Computed values

- LuRhSn (space group P31m), neutral Rh-on-Sn antisite, 27-atom cell, from the pure elements: SevenNet-0 (machine-learned potential) defect formation energy 0.59 eV
- EuZn2Sn2 (space group #129): PBEsol lattice parameter a 4.528 Å, unit cell dimension c 11.13 Å; vs measured: a = 4.528, c = 11.37 Å (X-ray diffraction)
- LiAgUF8 (space group #119): HSE06 ΔE_f -2.89 eV atom⁻¹
- ZrTi2GeO8 (space group #35), (010) face, 9.9 Å thick layer: PBEsol calculated minimum direct energy gap 1.121 eV
- SnAu2SbBi2 (space group #8): HSE06 electronic density of states near the Fermi level (within about 0.4 eV) 0.312 states/eV per atom
- BaTiBi3 (space group P63/mmc): r²SCAN electronic density of states near the Fermi level (within about 0.2 eV) 0.521 states/eV per atom
- ordered TaW0.5Mo0.5 (space group #99), (110) face, 4.5 Å thick layer: r²SCAN calculated VBM–CBM gap 0.00 eV
- Pt2NiCu9 (space group #65), neutral vacancy on the Cu sublattice (VCu) (site 3 of 4), calculated in a cell of 24 atoms: PBEsol electronic density of states near the Fermi level (within about 0.4 eV) 0.645 states/eV per atom
- BaSbH (space group #1), substitutional Si on the Sb site (SiSb) (7-fold site), 1 of 12 replaced: PBEsol (remark: doubtful) total magnetic moment per cell 0.493 μB, maximum local spin moment 0.134 μB
- Ge6Si5C (space group #6), substitutional Al on the Si site (AlSi) (site 2 of 5), 1 of 10 replaced: LDA (remark: doubtful: it includes the strain energy of another functional's geometry) substitution energy 0.78 eV
- AgCu3 (space group P4/nmm), (100) surface, 5.5 Å film: EAM (force field) E_surf 1.24 J/m2
- BaSbAsP (space group #5): r²SCAN electronic density of states near the Fermi level (within about 0.4 eV) 0.076 states/eV per atom, excess enthalpy over a mechanical mixture of C2/m BaSbAs2 and C2/m BaSbP2 9.775 meV atom⁻¹
- NbNiSn (space group F-43m), neutral Nb interstitial, 24-atom cell: r²SCAN electronic density of states near the Fermi level (within about 0.4 eV) 0.911 states/eV per atom
- O3-LiMoO2, neutral vacancy on the Li sublattice (VLi), calculated in a cell of 28 atoms: PBEsol (remark: doubtful: a reported test of magnetic order or of stability may not show what is said of it) electronic density of states near the Fermi level (within about 0.4 eV) 0.311 states/eV per atom
- TiAu3Zn2 (space group #123): PBEsol+SOC electronic density of states near the Fermi level (within about 0.2 eV) 0.524 states/eV per atom, maximum local spin moment 0.569 μB, largest orbital moment magnitude on any atom 0.016 μB
- RhCo4 (space group #139), (001) face, 8.7 Å thick layer: r²SCAN workfunction 4.24 eV
- V2Pd (space group #129): r²SCAN lattice parameter a 2.971 Å, unit cell dimension c 9.384 Å
- HfZrCN (space group #156), neutral vacancy on the Hf sublattice (VHf) (next to 3 C and 3 N), 32 atoms per supercell, pure elements as reference: r²SCAN defect formation energy 6.79 eV
- CsAcS2 (space group #166), (11-20) face, 6.6 Å thick layer: r²SCAN E_vac − E_VBM 3.86 eV
- WSTe (space group Pm), sheet, 2 layers: mTASK calculated minimum direct energy gap 1.459 eV
- IrAlO4 (space group #65), (100) face, 6.2 Å thick layer: PBEsol workfunction 7.04 eV
- U2Ir2Sn (space group #127): MS0 (remark: doubtful: it includes the strain energy of another functional's geometry) ΔE_f -0.37 eV atom⁻¹
- Nb2TiSnS4Se4 (space group C2/m): HSE06 electronic density of states near the Fermi level (within about 0.4 eV) 0.294 states/eV per atom
- Ti4InC2P (space group #187): PET-OMat-S (machine-learned potential) bulk modulus B_0 140 GPa